Ni$_5$Ir intermetallic (C2/m) was studied in DFT-PBEsol, where its bulk modulus equals 241 GPa.

Within r2SCAN+rVV10, lithium bismuth sulfide (LiBi$_3$S$_5$) (C2/m) is found to have a bulk modulus of 47 GPa.

Within DFT-r2SCAN, Zr$_3$GeC (Cmcm) is found to have a bulk modulus of 153 GPa.

Within r2SCAN+rVV10, bismuth tin telluride (Bi$_2$SnTe$_4$) (R-3m) is found to have a bulk modulus of 31 GPa. Experimentally, it has a bulk modulus of 35 GPa (synchrotron powder XRD in a diamond anvil cell).

rubidium gold sulfide (RbAuS$_3$) (C2/c) was studied in r2SCAN+rVV10, where its bulk modulus equals 18 GPa.

Within r2SCAN+rVV10, HfGeS$_3$ (Pnma) is found to have a bulk modulus of 28 GPa.

gallium selenide (Ga$_6$Se$_7$) (P2$_1$/m) was studied in r2SCAN+rVV10, where its bulk modulus equals 22 GPa.

zirconium sulfide (Zr$_3$S) (Cmcm) was studied in DFT-r2SCAN, where its bulk modulus equals 123 GPa.